Simulation summary

Compound & Space group & Case & Functional & Remark & Result & lab value \\
\hline
SrGa$_{2}$O$_{4}$ & No. 14 & - & DFT (PBE) & - & ε$_{∞}$ 3.41 & - \\
wurtz-stannite AgCd$_{2}$GaS$_{4}$ & - & on the r2SCAN structure & HISS & - & calculated energy band gap 2.72 eV & optical gap 2.15 eV (orthorhombic, 300 K) \\
Cs2SnI6 & Fm-3m & on the r2SCAN+rVV10 structure & QSGW with the vertex & - & calculated energy band gap 1.73 eV & - \\
Cs$_{2}$AgSbCl$_{6}$ double perovskite & - & on the r2SCAN+rVV10 structure & HISS & - & calculated minimum direct energy gap 3.67 eV & - \\
rhombohedral CsGeBr$_{3}$ & No. 160 & - & HSE06 hybrid DFT & - & unit cell dimension a 8.022 Å; cell length c 10.362 Å & a = 7.899, c = 9.998 Å (powder X-ray diffraction) \\
CuN3 & I41/a & on the r2SCAN structure & r²SCAN with spin-orbit coupling & - & calculated energy band gap 1.37 eV & band gap 4.17 eV \\
cubic SiP$_{2}$O$_{7}$ & No. 205 & - & DFT-LDA & the highest polar mode's & ω$_{TO}$(Γ) 1218 cm^-1 & - \\
epsilon-Cu$_{3}$Sn & No. 63 & - & HSE06 hybrid DFT & - & atomic volume 14.4 Å3/atom & volume 14.29 Å³/atom (293 K, diffraction) \\
BaMnF4 & Cmc21 & - & revPBE & - & unit cell dimension a 4.300 Å; b 15.760 Å; cell length c 6.150 Å & a = 4.219, b = 15.098, c = 6.001 Å (245 K, diffraction, on the paper's own axes) \\
Heusler Pd2ZrAl & Fm-3m & - & r²SCAN+rVV10 & - & binding energy per atom relative to free atoms 5.48 eV per atom & - \\
Cs$_{2}$Sb & No. 62 & - & AM05 & it relaxed far from the starting structure & E$_{f}$ -0.39 eV per atom & - \\
cubic SiAs$_{2}$ & - & - & vdW-DF-cx & - & atomic volume 18.4 Å3/atom & volume 18.21 Å³/atom (diffraction) \\
MnAl2O4 spinel & Fd-3m & - & SCAN & - & local spin moment on Mn 3.94 Bohr magnetons & ordered moment 3.91 μB (cubic, for Mn, 4.2 K) \\
α-Bi2O3 & P21/c & - & PET-MAD (a learned potential that was trained on r²SCAN), at its own relaxed structure and not DFT's & - & atomic volume 16.7 Å3/atom & volume 16.51 Å³/atom (diffraction) \\
hcp Gd & P63/mmc & - & DFT-LDA & - & elastic stiffness constant C$_{33}$ 81.4 GPa; elastic stiffness constant C$_{44}$ 21.1 GPa; elastic stiffness constant C$_{66}$ 25.3 GPa & C33 71.2 GPa (single crystal), C44 20.8 GPa (single crystal) \\
RhSi & P21/c & - & SCAN & - & unit cell dimension a 4.548 Å; b 4.561 Å; cell length c 5.528 Å; crystallographic angle β 115.96 ° & a = 4.589, b = 4.573, c = 5.524 Å (powder, on the paper's own axes) \\